Calculated properties

DD-r²SCANH gives a neutral S-on-Pb antisite (site 2 of 3) in Pb3SnSSe3 (P1) (32-atom cell) (remark: doubtful: the cells may differ in a second way, such as a distortion that only some of them made, so their differences needn't come from the stated change) a calculated max. energy gap near E_F of 0.718 eV and a calculated HOMO-LUMO gap of 0.718 eV.
HSE06 hybrid DFT gives a manganese dopant on a silver site (MnAg) (site 1 of 2) in tetragonal BeAg2SiSe4 (I-4) (doped with 25% manganese) (remark: doubtful: the moment doesn't fit the electron count, so bands are partly filled on this k-mesh) a calculated max. energy gap near E_F of 2.046 eV, a calculated HOMO-LUMO gap of 0.000 eV, a net spin magnetisation per cell of 4.25 μ_B and a largest on-site spin moment of 4.314 μ_B.
Measurements on undoped SnCl2 (Pnma) find a band gap of 3.9 eV (300 K, diffuse reflectance). HSE06 hybrid DFT gives a neutral missing chlorine atom (VCl) (site 1 of 3) in monoclinic SnCl2 (tin chloride) (C2/m) (supercell size: 27 atoms) a calculated max. energy gap near E_F of 1.295 eV, a calculated HOMO-LUMO gap of 0.781 eV, a net spin magnetisation per cell of 1 μ_B and a largest on-site spin moment of 0.165 μ_B.
HSE06 hybrid DFT gives a neutral missing antimony atom (VSb) in tetragonal In2GaAsSb2 (I-4m2) (supercell size: 30 atoms) a calculated max. energy gap near E_F of 0.849 eV and a calculated HOMO-LUMO gap of 0.000 eV.